Simulation summary

1. monoclinic La₄N₂S₃ in C2/c, +1.5% axial strain in the [010] direction: r2SCAN+D3(BJ)-ATM calculated electronic band gap 2.03 eV
2. NiAs-type BaO in P63/mmc: AM05 calculated electronic band gap 2.37 eV [observed: BaO (phase not stated): band gap = 3.8 eV (123 to 303 K)]
3. WMoS4 in P-6m2: revPBE0 calculated electronic band gap 2.05 eV [observed: WMoS4 (alloy, P63/mmc): band gap = 1.4 eV (photoluminescence at ambient conditions)]
4. trigonal GaAl₅P₅Sb in P3m1, lattice parameters set to GaAl₅As₅Sb values: HSE06 calculated electronic band gap 0.62 eV
5. orthorhombic Ba₄SeSH₄ in Cmmm: HSE06 calculated electronic band gap 3.12 eV
6. orthorhombic Al₂PAs in Pmc2₁: r²SCAN calculated electronic band gap 2.04 eV
7. orthorhombic InAl₃Sb₄ in Pmm2, -1.6% axial strain in the [100] direction: PBEsol+D3 calculated electronic band gap 0.88 eV
8. Mg3ZnSi2O8 in R-3m: HSE06 calculated electronic band gap 5.74 eV